Task: estimate the HISS result for Se on O's site in InGaZnO4 in P2/m (with its cations ordered, on the O site with 2 Ga + 2 Zn neighbours at a mean 2.03 Å, net spin 1 μB at charge +1 and 0 μB at charge 0, in a metastable form at charge 0) (remark: one charge is never the lowest (negative U); this method missed its lab check).
Answer: transition level above valence band (+1/0) 1.64 eV and transition level below conduction band (+1/0) 2.40 eV

Q: What does rev-vdW-DF2 give for F in place of one Si atom 3.3 Å below the Ni/Si-terminated NiSi(010) surface (axes b < a < c) (remark: run without spin, though it may be magnetic)?
A: The height of F above the clean surface's top atoms is -3.32 Å, the displacement of F from the lattice site is 0.46 Å, the distance from F to the nearest Ni is 2.05 Å, the Bader charge of F is -0.73 e and the largest displacement of a host atom is 0.15 Å.

Task: estimate the optB88-vdW//rev-vdW-DF2 result for the decomposition of adsorbed SiHN(C(CH₃)(NCH(CH₃)₂))(CH(CH₃)₂) to adsorbed SiN(C(CH₃)(NCH(CH₃)₂))(CH(CH₃)₂) and an adsorbed hydrogen atom on the Co/Si-terminated (110) surface of CoSi₂ (remark: the same calculation in rev-vdW-DF2 missed its lab check; the saddle has no imaginary mode on a rigid slab; the surface itself rearranges).
Answer: activation barrier from the adsorbed reactant 0.66 eV

Task: estimate the HSE06 on r2SCAN+rVV10 geometries result for wurtzite GaN with Sc on 41.7% of the cation sites ((0001) film at -2% biaxial strain, one quasi-random Ga28Sc20N48 cell, uniform polarization reversal through the layered hexagonal structure).
Answer: computed band gap (at the transition state) 3.30 eV

Task: estimate the r²SCAN result for an O atom (bonded to 2 Ga and 1 Zn; 2.78 Å from the defect) at interstitial H (charge -1; as H on metal; nearest metals Ga at 1.5 Å, Ga at 2.0 Å, Ga at 3.2 Å, Zn at 3.3 Å and Ga at 3.6 Å) in amorphous Ga-Zn mixed oxide with a molar Ga-to-Zn ratio of 5:1 (remark: such values missed their lab check; a learned potential made the glass; usually not the lowest form at this charge; includes a lasting rearrangement of the glass).
Answer: quadrupole coupling C_Q of ¹⁷O 4.89 MHz and field-gradient asymmetry η 0.26

Task: estimate the ωB97M-V//ωB97X-D3(BJ) result for dissociative electron capture by gaseous HfF(NH₂) to form the HfF⁻ anion and neutral NH₂ (remark: not checked against measurements; the spin-orbit correction may lower a closed shell slightly too much).
Answer: thermochemical threshold energy at 0 K 4.39 eV

Task: estimate the r²SCAN result for the Y_Hf defect in ordered Hf₀.₅Zr₀.₅O₂ in Pc, #7 (net spin 1 μB at charge 0 and 0 μB at charge -1) (remark: the same atoms are lower as another defect; such energies were too low in their lab check).
Answer: vertical emission energy if radiative (electron capture at charge 0) 3.46 eV

Q: What does r2SCAN ΔSCF on r2SCAN+rVV10 geometries give for a Si atom (bonded to 4 Cl) of intact adsorbed SiCl4 on bare Ru(0001) slab (coverage 0.99 per nm²) (remark: its lab check passed, but had no case like this; at best metastable, as a reacted form is lower)?
A: The core-level Si 2p3/2 binding energy (from the Fermi level, calibrated to one measured line) is 103.34 eV.

Task: estimate the r²SCAN result for an O atom (bonded to 2 Ga and 2 Zn; 2.79 Å from the defect) at an O vacancy holding two H (charge +2; as one H on metal and a hydroxyl; the missing O was bonded to 1 Ga and 3 Zn; nearest metals Ga at 1.7 Å, Zn at 2.1 Å, Zn at 2.2 Å, Zn at 2.7 Å and Ga at 3.0 Å) in amorphous InGaZnO_x (In/Ga/Zn molar ratio 1/3/2) (remark: such values missed their lab check; a learned potential made the glass; includes a lasting rearrangement of the glass).
Answer: quadrupole coupling C_Q of ¹⁷O 2.23 MHz and field-gradient asymmetry η 0.83

Task: estimate the harmonic transition-state theory on rev-vdW-DF2 result for the reaction CH2N* → HCN* + H* on Al-terminated θ-CuAl2(001) (remark: this method missed its lab check on barriers; the surface itself rearranges).
Answer: log10 of the forward rate constant in s⁻¹ (200 °C) 1.1, log10 of the forward rate constant in s⁻¹ (300 °C) 3.3, log10 of the forward rate constant in s⁻¹ (400 °C) 4.8 and log10 of the backward rate constant in s⁻¹ (300 °C, per site at unit coverages) 9.7

Task: estimate the r2SCAN+rVV10 result for the reaction [C4H12NSi]* + Hf(NMe2)4 → NMe2* + [C4H12NSi]Hf(NMe2)3* (Hf(NMe2)4 = tetrakis(dimethylamido)hafnium) at a full inhibitor layer of bis(dimethylamino)dimethylsilane (bound by SiMe2(NMe2)2 → SiC4H12N* + C2H6N*; 1.1 per nm²) on clean TiN(100) (1.78 nm² cell) (remark: not checked against measurements; a higher saddle may lie on the way; an unconfirmed saddle; other bonds change too).
Answer: transition-state energy (relative to the separated reactants) 1.77 eV and activation barrier (from the adsorbed state) 2.62 eV

Task: estimate the r2SCAN+rVV10 result for the reaction O-H* + Ta(NMe2)5 → O-Ta(NMe2)4* + HNMe2 (first ligand exchange) on OH-terminated α-Al₂O₃(0001) with a bridging-OH coverage of 15.3 per nm² (1.37 nm² cell).
Answer: zero-point correction to the activation barrier (from the adsorbed state) -0.15 eV, zero-point correction to the transition-state energy (relative to the separated reactants) -0.15 eV and zero-point correction to the adsorption energy before reaction 0.00 eV

Q: What does r2SCAN+rVV10 give for an Al atom (bonded to 2 C and Cl, and to 3 Mo of the surface) of intact adsorbed AlMe2Cl on bare Mo(110) slab (coverage 0.89 per nm²) (remark: at best metastable, as a reacted form is lower)?
A: The bond length Al-C is 1.98 Å, the bond length Al-Cl is 2.30 Å, the shortest bond length Al-Mo (to the surface) is 2.71 Å, the longest bond length Al-Mo (to the surface) is 2.74 Å and the height above the adsorbate-free surface's top heavy atom is 2.2 Å.

Q: What does r2SCAN+rVV10 give for H₂Se on unpassivated, bare Co(0001) (coverage 1.19 per nm², intact) (remark: this method missed its lab check; a lower site may have been missed; at best metastable, as a reacted form is lower in r2SCAN+rVV10)?
A: The adsorption energy (negative if bound) is -0.73 eV.

Task: estimate the TASK on r2SCAN geometries result for heavily iodine-doped β-Ga₂O₃ (C2/m) with dopants occupying 2.78% of the oxygen sites (1.6×10²¹ atoms/cm³) (periodic array of neutral dopants, site beside 3 Ga (1 of them tetrahedral), at the undoped r2SCAN lattice, no spin-orbit coupling) (remark: not checked against measurements; forms that distort the whole host were lower).
Answer: number of free electrons per dopant 1

Task: estimate the PBEsol ΔSCF on r2SCAN+rVV10 geometries result for a Hf atom (bonded to 4 N) of gaseous tetrakis(dimethylamido)hafnium (Hf(NMe2)4) (isolated molecule) (remark: its lab check passed, but lacked some of these elements; its calibration, in a metal, may not carry over; less sure for a transition metal in a compound).
Answer: core-level Hf 4f7/2 binding energy (from the vacuum level, calibrated to one measured line) 19.92 eV

Q: What does RPBE give for AlB2-type BaGa₂?
A: The lattice constant a is 4.522 Å and the lattice constant c is 5.211 Å.
As measured, BaGa2 (P6/mmm) has a = 4.432, c = 5.064 Å (AlB2 type).

Q: What does LAK + defect scattering theory give for Al on Si's site in NbSi2 in P6222 (remark: not checked against measurements)?
A: The residual resistivity in the dilute limit (averaged over directions) is 5.67 μΩ cm per at.%.

Q: What does ωB97M(2)//PBE0-D3(BJ) give for the gas-phase reaction PH2(NEtMe) → PH2(NHMe) + C2H4 (remark: not checked against measurements)?
A: The activation enthalpy at 298 K (one step) is 287.6 kJ/mol.

Task: estimate the r2SCAN+rVV10 on rev-vdW-DF2 geometries result for an ordered monolayer of the silanetriol C11H26O3Si (O-H* + R-Si(OH)3 → O-Si(OH)2R* + H2O, R = undecyl) on β-Si3N4(0001) with 6.0 OH and 6.0 NH per nm² (remark: not checked against measurements; the silanes aren't cross-linked; a small difference, which magnifies errors).
Answer: reaction energy per added molecule (on going from 2.00 to 4.00 per nm², negative if favourable) -0.9 eV

Task: estimate the rev-vdW-DF2 result for stepped Ir(211) with one Ir atom at a depth of 0.7 Å replaced by Ti.
Answer: height of Ti above the clean surface's top atoms -0.64 Å, displacement of Ti from the lattice site 0.07 Å, distance from Ti to the nearest Ir 2.58 Å, Bader charge of Ti 1.44 e and largest displacement of a host atom 0.06 Å

Task: estimate the PW6B95-D3(BJ)//ωB97X-D3(BJ) result for the gas-phase reaction between MoO₂Br₂ and HI yielding the addition product MoO(OH)Br₂I (remark: not checked against measurements).
Answer: reaction enthalpy at 298 K -2.4 kJ/mol

Task: estimate the GGA-PBEsol result for the A-type step on the (111) surface of Rh in Fm3̄m, #225 (unreconstructed, one layer high, from the vicinal (112) surface with terraces 6.2 Å wide, for the Rh atom with 7 neighbours within 3.20 Å).
Answer: outward displacement from the bulk site (normal to the vicinal surface) -0.13 Å, mean change in its bond lengths from the bulk -1.8 % and centre of its occupied d states (relative to the Fermi level) -2.30 eV

Q: What does r²SCAN give for Li2AuIn in F-43m?
A: The lattice constant a is 6.479 Å.
When it is measured, a = 6.466 Å (diffraction).